Ba2AgAuP2 (space group No. 187); r2SCAN+rVV10; volume 25.5 Å³/atom
lithium metaborate (LiBO2) (space group No. 36); HSE; volume 6.9 Å³/atom; vs experiment: LiBO2 (P21/c): volume = 9.26 Å³/atom (diffraction)
tantalum dioxide bromide (TaO2Br) (space group No. 63); HSE06+D3; volume 16.7 Å³/atom
CaZnNCl (space group No. 164); HSE; volume 18.4 Å³/atom
NaAuTe (space group No. 63); r²SCAN; volume 29.6 Å³/atom; vs experiment: NaAuTe (P63/mmc): volume = 25.54 Å³/atom (diffraction)
AlSi2P (space group No. 25); r²SCAN; volume 20.5 Å³/atom
InTeI (space group No. 31); r2SCAN+rVV10; volume 39.1 Å³/atom; vs experiment: InTeI (P21/c): volume = 38.96 Å³/atom (diffraction)
HfNb2 (space group No. 139); r²SCAN; volume 19.4 Å³/atom
CaMg4Hg (space group No. 63); r²SCAN; volume 25.1 Å³/atom
ScZrAlB2 (space group No. 156); r²SCAN; volume 14.4 Å³/atom
half-Heusler MgAuSn (space group No. 216); GGA-PBEsol; volume 22.1 Å³/atom; vs experiment: volume = 21.95 Å³/atom (diffraction)
BaY2Te4 (space group No. 62); r2SCAN+rVV10; volume 35.5 Å³/atom; vs experiment: volume = 34.95 Å³/atom (diffraction)
ZrReH6 (space group No. 160); r²SCAN; volume 9.0 Å³/atom
sodium yttrium bromide (Na3YBr6) (space group No. 14); r2SCAN+rVV10; volume 28.7 Å³/atom
sodium metaborate (NaBO2) (space group No. 176); r²SCAN; volume 13.0 Å³/atom; vs experiment: NaBO2 (R-3c): volume = 11.08 Å³/atom (diffraction)
Rb2Ge2Se5 (space group C2/c); r²SCAN; volume 34.0 Å³/atom